{"compound": "LaBi2O4I", "space_group": "P4/mmm", "method": "r²SCAN", "ΔEf [eV atom⁻¹]": -2.05}
{"compound": "As₆Sn₂Sr₅", "space_group": "Pbam", "method": "r²SCAN+rVV10", "ΔEf [eV atom⁻¹]": -1.10}
{"compound": "C₄Ca₂FeMgO₁₂", "space_group": "P-1", "method": "r²SCAN+U", "ΔEf [eV atom⁻¹]": -2.24}
{"compound": "monetite (CaHO₄P)", "space_group": "P1", "experimental value": "CaHO4P (P-1): formation enthalpy -435.2 kcal/mol (298 K)", "method": "r²SCAN", "ΔEf [eV atom⁻¹]": -2.59}
{"compound": "Ag₂S₂Sr", "space_group": "P-3m1", "method": "r²SCAN", "ΔEf [eV atom⁻¹]": -1.06}
{"compound": "Sc₄SeTe₅", "space_group": "C2/m", "method": "r²SCAN+rVV10", "ΔEf [eV atom⁻¹]": -1.44}
{"compound": "LaLuO3", "space_group": "R-3c", "method": "r²SCAN", "ΔEf [eV atom⁻¹]": -3.74}
{"compound": "La₂O₉SiTi₂", "space_group": "C2/m", "method": "r²SCAN", "ΔEf [eV atom⁻¹]": -3.52}
{"compound": "Cl₇K₃Mn₂", "space_group": "I4/mmm", "method": "r²SCAN+U+rVV10", "ΔEf [eV atom⁻¹]": -1.95}
{"compound": "Cu₂P₂Th", "space_group": "P-3m1", "method": "r²SCAN", "ΔEf [eV atom⁻¹]": -0.88}
{"compound": "F₂HfO₆P₂", "space_group": "P-3m1", "method": "r²SCAN+rVV10", "ΔEf [eV atom⁻¹]": -3.01}
{"compound": "NiO₂", "space_group": "R-3m", "method": "r²SCAN+U+rVV10", "ΔEf [eV atom⁻¹]": -0.67}
{"compound": "MoO3", "space_group": "P4/nmm", "experimental value": "MoO3 (Pnma): formation enthalpy -176.5 kcal/mol (291 K)", "method": "r²SCAN", "ΔEf [eV atom⁻¹]": -2.04}
{"compound": "Y4N2SeS2", "space_group": "C2/m", "method": "r²SCAN", "ΔEf [eV atom⁻¹]": -2.18}
{"compound": "FrNbV2O8", "space_group": "P-3m1", "method": "r²SCAN+U", "ΔEf [eV atom⁻¹]": -2.59}
{"compound": "AlAs₂LiO₇", "space_group": "C2", "method": "r²SCAN", "ΔEf [eV atom⁻¹]": -1.98}
{"compound": "Ca₂CuF₈", "space_group": "C2/m", "method": "r²SCAN", "ΔEf [eV atom⁻¹]": -2.88}
{"compound": "La₂O₁₁Ti₄", "space_group": "C2/c", "method": "r²SCAN", "ΔEf [eV atom⁻¹]": -3.54}
{"compound": "α-GaHO₂", "experimental value": "formation enthalpy -705.1 kJ/mol (powder, from solubility measurements and heat-capacity entropy)", "method": "r²SCAN", "ΔEf [eV atom⁻¹]": -1.72}
{"compound": "Ag₂GeHgS₂Te₂", "space_group": "Fmm2", "method": "r²SCAN+rVV10", "ΔEf [eV atom⁻¹]": -0.15}
{"compound": "FeVSe2", "space_group": "P-4m2", "method": "r²SCAN+rVV10", "ΔEf [eV atom⁻¹]": -0.62}
{"compound": "Ba₂F₂Mn₂OSe₂", "space_group": "I4/mmm", "method": "r²SCAN", "ΔEf [eV atom⁻¹]": -2.58}
{"compound": "In₂S₅Zn₂", "space_group": "P6₃mc", "method": "r²SCAN+rVV10", "ΔEf [eV atom⁻¹]": -0.78}
{"compound": "KS₂Sm", "space_group": "R-3m", "method": "r²SCAN+rVV10", "ΔEf [eV atom⁻¹]": -2.18}
{"compound": "Ti5CN4", "space_group": "R-3m", "method": "r²SCAN", "ΔEf [eV atom⁻¹]": -1.76}
{"compound": "O₈PdSn₂Sr₂", "space_group": "C2/m", "method": "r²SCAN", "ΔEf [eV atom⁻¹]": -2.03}
{"compound": "Cu2ZnSnTe2Se2", "space_group": "C2", "method": "r²SCAN+rVV10", "ΔEf [eV atom⁻¹]": -0.34}
{"compound": "In₂Te₆Zn₃", "space_group": "R3", "method": "r²SCAN+rVV10", "ΔEf [eV atom⁻¹]": -0.48}
{"compound": "I₂Te₂Th", "space_group": "C2/m", "method": "r²SCAN+rVV10", "ΔEf [eV atom⁻¹]": -1.17}
{"compound": "AuCd-type MoPt", "method": "r²SCAN", "ΔEf [eV atom⁻¹]": -0.35}
{"compound": "AlCr₃Se₈Zn₂", "space_group": "R-3m", "method": "r²SCAN", "ΔEf [eV atom⁻¹]": -0.89}
{"compound": "CdLi₂O₄Si", "space_group": "Pmn2₁", "method": "r²SCAN", "ΔEf [eV atom⁻¹]": -2.39}